First-principles data

When CsI (Pm-3m) is measured, the formation enthalpy is -336.7 kJ/mol (B2, 298 K). MACE-MPA-0 (a learned potential that was trained on PBE), at its own relaxed structure and not DFT's gives B2 caesium iodide an energy of formation of -1.5 eV/atom.

PBE predicts that orthorhombic potassium tetrathioantimonate (remark: the highest of several in any direction) has a LO phonon at Γ of 371 cm⁻¹.

r²SCANh gives Cs2AgBiCl6 double perovskite in Fm-3m (on the r2SCAN+rVV10 structure) a theoretical least direct gap of 3.83 eV.

Experimentally, Be2B (Fm-3m) has a volume of 8.49 Å³/atom (diffraction). r²SCAN, at 300 K with vibrations gives antifluorite diberyllium boride a volume of 8 Å³/atom.